| Crystal | Symmetry | System | Theory | Remark | Result | expt. |
|---|---|---|---|---|---|---|
| HgSeTe₂Zn₂ | P3m1, #156 | - | Stillinger-Weber (force field) | - | lowest zone-center optical phonon frequency (negative if imaginary) 41.13 1/cm | - |
| C₃Ge₃Si₄Sn₂ | P3m1, #156 | - | PBE | - | N(E) within ~0.4 eV of EF 0.172 states/eV per atom | - |
| InAlAsSb | Pmm2 | - | PBE | - | longest As bond length in the first coordination shell 2.687 Å | - |
| CuGd₄Sn₈ | Pmm2, #25 | - | PBE+U | - | formation enthalpy -0.53 eV per atom | - |
| gallium(III) telluride (Ga₂Te₃) | Cc, #9 | - | LDA | - | unit cell dimension a 12.30 Å; b-axis length 7.087 Å; c 7.830 Å; ρ_calc 5.889 g cm⁻³; average nearest-neighbor distance 2.582 Å; interaxial angle β in the conventional cell 120.3 ° | Ga2Te3 (sphalerite, F-43m): density 5.75 g/cm³ |
| TmN | Fm-3m | - | LDA | not the ground state | magnetization M 0.99 μ_B/atom | - |
| tungsten diselenide (WSe₂) | - | two-dimensional crystal | PBE0@PBE | - | computed min. direct gap 2.676 eV | - |
| RuSe2 | Pa-3 | - | LDA | - | V/N 17.6 Å³/atom | volume 17.41 Å³/atom (diffraction) |
| ordered SrTi₀.₅Zr₀.₅O₃ | P4/mmm, #123 | - | PBEsol | - | V/N 13.0 Å³/atom | - |
| Mo2S3Se | P3m1 | +1% uniaxial strain along [1-100], other dimensions held | GFN1-xTB (tight binding) | doubtful: it relaxed to a cell whose proportions differ from the given one's by over 8% | strain energy 0.799 meV per atom; longitudinal stress in uniaxial tension (+) or compression (−) 1.373 GPa | - |
| pre-perovskite lead titanate | - | +2% biaxial strain in the (110) plane | PBEsol | - | c 3.848 Å; ρ_calc 6.774 g cm⁻³; average nearest-neighbor distance 1.922 Å; shortest Pb–neighbor distance in the first coordination shell 2.230 Å; longest Pb bond length in the first coordination shell 2.612 Å; relative change in the (110) interplanar spacing -1.310 % | unstrained PbTiO3 (I4/m): a = 12.385, c = 3.82 Å (293 K, synchrotron powder diffraction); unstrained PbTiO3 (P4mm): density 7.9 g/cm³ (single crystal) |
| Ti2CN | Cm | - | GFN1-xTB (tight binding) | - | V/N 9.5 Å³/atom | - |
| HfZr3O8 | P1 | -1.5% uniaxial strain along [001] | PBE | - | unit cell dimension a 5.180 Å; b-axis length 5.261 Å; c 5.285 Å; ρ_calc 6.781 g cm⁻³; average nearest-neighbor distance 2.097 Å; shortest Hf–neighbor distance in the first coordination shell 2.056 Å | - |
| In8P3As5 | Pm | Pm order with 33% unlike pairs | MACE-MPA-0 (machine-learned potential) | - | formation enthalpy -0.24 eV per atom | - |
| Al₂Ga₄N₃P₃ | P3m1, #156 | - | HSE06 | - | computed bandgap 0.00 eV | - |
| calcite-type vanadium borate | - | -1% biaxial strain in the (0001) plane | PBEsol | - | magnetization M 0.40 μ_B/atom | unstrained VBO3 (R-3c): net moment 0.362 μB/atom (from static magnetisation) |
| ordered CdS₀.₂₅Se₀.₂₅Te₀.₅ | Pm, #6 | - | PET-OMAD-S (machine-learned potential) | - | compression modulus 46 GPa | - |
| lead hafnate (PbHfO₃) | Amm2, #38 | - | MACE-MPA-0 (machine-learned potential) | - | V/N 14.6 Å³/atom | PbHfO3 (Pbam): volume 13.97 Å³/atom (diffraction) |
| zinc blende molybdenum mononitride | - | - | PW91 | doubtful: it includes the strain energy of another functional's geometry | relative total energy (P63mc phase taken as zero) 327.4 meV per atom | - |
| Pb₄S₅Sn | Immm, #71 | - | r²SCAN | doubtful | harmonic mean of the directional hole effective masses 0.118 m_e | - |
| Nb₄Se₈V | P6₃/mmc, #194 | at 8 GPa | HSE06 | - | largest atomic spin magnetic moment 1.788 Bohr magnetons | - |
| N₃NbTa₂ | P6̄2m, #189 | -1.5% biaxial strain in the (0001) plane | LDA | - | N(E) within ~0.4 eV of EF 0.078 states/eV per atom | - |
| silicon carbide (SiC) | P6₃/mmc, #194 | on the lattice of GeC | HSE06 | - | computed bandgap 1.11 eV | unstrained SiC (6H): band gap 3.0 eV (approximate value) |
| Al₃AsP₂ | P3m1, #156 | - | LDA | - | formation enthalpy -0.58 eV per atom | - |